Task: estimate the PBEsol result for Ge$_2$BiSbTe$_5$ (Cm).
Answer: shortest interatomic contact 2.735 Å

Q: What does LDA give for a (11-20)-oriented surface of NaCrS$_2$ (P-3m1) (7.0-Å-thick slab)?
A: The magnetic moment is 0.8 Bohr magnetons per atom.

Q: What does PBEsol give for Sn on the Sb site (Sn$_{\mathrm{Sb}}$) in Ca$_4$Sb$_2$Se (P-6m2) (12.5% Sn doping)?
A: The lattice constant a is 4.940 Å, the c-axis length is 11.24 Å, the doped-site bond distance d$_{avg}$, averaged over the 3 nearest neighbours is 3.079 Å and the change in average atomic volume is -0.067 %.

Q: What does LDA give for a (11-20)-oriented surface of In$_4$NAs$_3$ (R3m) (8.1-Å-thick slab)?
A: The EA is 4.6 eV.

Q: What does HSE06@PBE give for neutral antisite In on the Al sublattice (In$_{\mathrm{Al}}$) (site 2 of 2) in InGa$_2$Al$_2$N$_5$ (Cm) (30 atoms/cell)?
A: The computed widest DOS gap near the Fermi level E$_F$ is 2.153 eV and the computed occupied-unoccupied gap is 2.153 eV.

Task: estimate the LDA result for C on the N site (C$_{\mathrm{N}}$) in rocksalt HfN (Fm-3m) (1 of 16 replaced) (remark: doubtful: it includes the strain energy of another functional's geometry).
Answer: substitution energy 2.3 eV

Q: What does HSE03 give for a (11-20)-oriented surface of CdHgSSe (R3m) (4.2-Å-thick slab)?
A: The computed smallest direct gap is 2.211 eV.

Q: What does PBE+D3 give for a (010)-oriented surface of Ga$_2$Al$_3$P$_2$As$_3$ (Cm) (7.9-Å-thick slab)?
A: The ionisation energy is 5.4 eV.

In the lab, MoS2 (2H monolayer, P63/mmc) shows an ionisation energy of 6.02 eV (monolayer, UPS).
Task: estimate the LDA result for a sheet of 3R-MoS2 (R3m) (3 layers) (remark: doubtful).
Answer: ionisation energy 5.5 eV

Task: estimate the PBEsol result for a (001)-oriented surface of InScO$_3$ (C2/m) (6.6-Å-thick slab).
Answer: surface energy per unit area 0.7 J m⁻²

Q: What does SevenNet-l3i5 (machine-learned potential) give for MgHfAs2 (I-42d)?
A: The V/N is 28 Å^3/atom.

Task: estimate the r2SCAN result for HfSiC2 (P3m1).
Answer: computed widest DOS gap near the Fermi level E$_F$ 1.003 eV and computed occupied-unoccupied gap 1.003 eV

As measured, NbNO (P21/c) has an optical gap of 2.1 eV (at an unstated temperature, on a film).
Task: estimate the TPSS result for C on the N site (C$_{\mathrm{N}}$) in baddeleyite-type NbNO (P2$_1$/c) (25% C doping).
Answer: computed widest DOS gap near the Fermi level E$_F$ 0.756 eV and computed occupied-unoccupied gap 0.000 eV

Task: estimate the PBE result for Sn$_2$Si$_3$Ge$_5$ (Cm).
Answer: lattice constant a 7.166 Å, unit cell dimension b 4.140 Å and c-axis length 17.07 Å

Q: What does BLYP give for a (110)-oriented surface of C1b MnPtSb (6.6-Å-thick slab) (remark: doubtful)?
A: The average DOS within approximately ±0.2 eV of the Fermi level is 0.351 states/eV per atom and the spin polarization around the Fermi energy is 40.91 %.

Task: estimate the PET-OMat-S+D3(BJ) (machine-learned potential) result for a neutral Se-site vacancy (V$_{\mathrm{Se}}$) (site 2 of 7) in W$_3$MoSSe$_7$ (P3m1) (36-atom simulation cell, with respect to the elemental phases).
Answer: E$_f$ 3.4 eV

Task: estimate the PET-OMat-S (machine-learned potential) result for a (010)-oriented surface of PbSi$_2$Ge$_3$ (Imm2) (12.2-Å-thick slab).
Answer: surface energy per unit area 0.9 J m⁻²

Task: estimate the r2SCAN+rVV10 result for ZrMoS$_4$ (P-6m2) (remark: doubtful: the average over energy may be far from the value at the Fermi level itself, and can even change the other way).
Answer: average DOS within approximately ±0.4 eV of the Fermi level 0.158 states/eV per atom

Q: What does optB88-vdW give for Lu$_2$In$_3$N$_5$ (Immm) (remark: doubtful: it includes the strain energy of another functional's geometry)?
A: The heat of formation is -0.9 eV per atom.

Task: estimate the LDA result for ZrSnSe$_4$ (P2/m).
Answer: average DOS within approximately ±0.2 eV of the Fermi level 0.260 states/eV per atom

Q: What does PET-OMat-S (machine-learned potential) give for a (0001)-oriented surface of β-Sn$_3$N$_4$ (P6$_3$/m) (8.6-Å-thick slab)?
A: The surface energy per unit area is 1.5 J m⁻².

Task: estimate the LDA result for In$_2$TeSe (Cm) (remark: doubtful: the gap is so narrow that the bands may be crossed or inverted).
Answer: computed electronic band gap 0.1 eV

Task: estimate the PBE result for a neutral O vacancy in GeO2 (P43212) (24-atom cell).
Answer: average outward movement of the atoms coordinating the defect site -0.280 Å and largest displacement of a host atom 0.380 Å

Task: estimate the PBEsol result for a (11-20)-oriented surface of delta-AuSn (6.5-Å-thick slab).
Answer: surface energy per unit area 0.8 J m⁻²

Q: What does r2SCAN give for neutral antisite Pt on the Au sublattice (Pt$_{\mathrm{Au}}$) (next to 4 Au and 8 Pt) in Pt$_5$Au$_3$ (I4/mmm) (32 atoms/cell)?
A: The average DOS within approximately ±0.4 eV of the Fermi level is 0.873 states/eV per atom.

Q: What does MACE-MPA-0 (machine-learned potential) give for neutral antisite Mn on the B sublattice (Mn$_{\mathrm{B}}$) in AlB2-type MnB$_2$ (P6/mmm) (24-site supercell, μ_B at the B-rich limit)?
A: The E$_f$ is 3.6 eV.

Task: estimate the r2SCAN result for neutral H at an interstitial site (H$_{\mathrm{i}}$) in TaNbCN (Pmm2) (32-atom simulation cell, with respect to the elemental phases).
Answer: E$_f$ -0.2 eV

Q: What does PBEsol give for the (11-20) surface of Hg4ZnSe5 (R3m) (8.5 Å film)?
A: The avg. NN distance r$_{NN}$ is 2.537 Å, the film thickness (nucleus to nucleus) is 7.029 Å and the shortest interatomic contact is 2.393 Å.

Q: What does RPBE give for a (010)-oriented surface of SnSi$_3$ (Fmm2) (d$_{slab}$ = 14.4 Å, hydrogen termination)?
A: The EA is 3.6 eV.

Task: estimate the r2SCAN result for LuAlO$_3$ (R3c).
Answer: lattice constant a 5.223 Å and c-axis length 12.68 Å

Q: What does PBEsol give for CdZnO2 (P4/mmm)?
A: The average DOS within approximately ±0.2 eV of the Fermi level is 0.045 states/eV per atom.

Q: What does PBE give for a two-dimensional structure of Sb$_2$Se$_3$?
A: The ionisation energy is 5.4 eV.